Calculated properties

| Crystal | Space group | Case | Method | Remark | Result | observed |
|---|---|---|---|---|---|---|
| rhombohedral SnPbSeTe | R3m, No. 160 | -3.6% (0001) biaxial strain | PBE | doubtful: so small a gap may close between the k-points | computed energy band gap 0.02 eV | - |
| monoclinic ScLuO₃ | P2/m, No. 10 | - | PBE | - | effective mass of electrons 1.02 m_e | - |
| cubic Mn₄ZnCoO₈ | F-43m, No. 216 | - | PBE+U | - | highest spin moment of any atom 4.080 μB | - |
| monoclinic ordered CdS₀.₅Se₀.₅ | Cm, No. 8 | - | PET-OMAD-S (machine-learned potential) | - | cell volume per atom 26.4 Å3/atom | - |
| monoclinic NiCo₂Fe₂ | C2/m, No. 12 | at p = 10 GPa | PBE | - | cell parameter a 8.155 Å; lattice constant b 2.455 Å; unit cell dimension c 6.063 Å; calculated density 8.909 g cm⁻³; average nearest-neighbour interatomic distance 2.434 Å; minimum first-shell distance around Ni 2.448 Å | - |
| monoclinic Ti₂ZrHfO₈ | Cm, No. 8 | - | PBEsol | doubtful | hole effective mass (harmonic mean over directions) 4.501 m_e | - |
| CrTiCN | Cm | +2.4% biaxial strain in the (001) plane | PBEsol | - | cell volume per atom 9.3 Å3/atom | - |
| tetragonal NiTiLa₂O₆ | P4/mmm, No. 123 | - | r2SCAN | doubtful | highest spin moment of any atom 1.575 μB | NiTiLa2O6 (P21/c): ordered moment 2.05 μB (for Ni, 1.5 K, neutron powder diffraction) |
| monoclinic Na₆SiWO₈ | P2, No. 3 | -1% (100) biaxial strain | LDA | doubtful | hole effective mass (harmonic mean over directions) 2.737 m_e | - |
| B11 AgZr | - | - | EAM (force field) | doubtful: it relaxed to a cell whose proportions differ from the given one's by over 8% | cell volume per atom 20.4 Å3/atom | volume 19.85 Å³/atom (diffraction) |
| monoclinic ordered Cd₀.₇₅Hg₀.₂₅O | C2/m, No. 12 | - | MACE-MPA-0 (machine-learned potential) | - | cell volume per atom 14.4 Å3/atom | - |
| cubic V₂CuS₄ | Fd-3m, No. 227 | at p = 1.5 GPa | SCAN | - | density of states N(E) averaged over approximately EF ± 0.4 eV 0.539 states/eV per atom; spin polarisation near the Fermi level 90.88 %; highest spin moment of any atom 1.546 μB | - |
| rhombohedral Zr₃TaN₄ | R-3m, No. 166 | - | PBE | - | density of states N(E) averaged over approximately EF ± 0.2 eV 0.356 states/eV per atom | - |
| PdPtSe₂S₂ | - | nanosheet, -0.8% in-plane biaxial strain | AM05 | doubtful | hole effective mass (harmonic mean over directions) 0.864 m_e | - |
| CaCd5O6 | P-62m | - | PBE+U | - | computed energy band gap 0.18 eV | - |
| orthorhombic Hf₂SnSiO₈ | Pmmn, No. 59 | - | HSE06@PBE | - | computed energy band gap 4.63 eV | - |
| orthorhombic AuPdTi₂ | Pmm2, No. 25 | - | EAM (force field) | - | cell volume per atom 17.3 Å3/atom | - |
| monoclinic Sn₆In₂AgAu | C2, No. 5 | with the lattice vectors of AuCuIn₂Sn₆ | PBEsol | doubtful | density of states N(E) averaged over approximately EF ± 0.2 eV 0.409 states/eV per atom | - |
| rhombohedral ZnPbTe₂ | R-3m, No. 166 | at p = 2 GPa | LDA | - | cell volume per atom 26.6 Å3/atom | - |
| orthorhombic ReNbS₂Te₂ | Pmn2₁, No. 31 | +2.4% (001) biaxial strain | rev-vdW-DF2 | - | density of states N(E) averaged over approximately EF ± 0.4 eV 0.459 states/eV per atom; E(ε) − E(0) 13.02 meV atom⁻¹; mean in-plane stress σ∥ (positive = tensile) 3.627 GPa | - |
| trigonal PbSiCSn | P3m1, No. 156 | - | PBE | - | formation energy from the elements 0.67 eV/atom | - |
| orthorhombic Ga₂Ag₂TeSe₃ | Fmm2, No. 42 | - | r2SCAN | - | minimum optical phonon frequency ω_min at the Γ point (imaginary modes negative) 30.07 cm⁻¹ | - |
| w-BN | P6₃mc, No. 186 | +0.8% (11-20) biaxial strain | GLLB-SC | - | effective mass of electrons 0.43 m_e | - |
| rhombohedral CuCdO₂ | R3m, No. 160 | +1% [0001] uniaxial strain | optB86b-vdW | - | cell volume per atom 13.8 Å3/atom | - |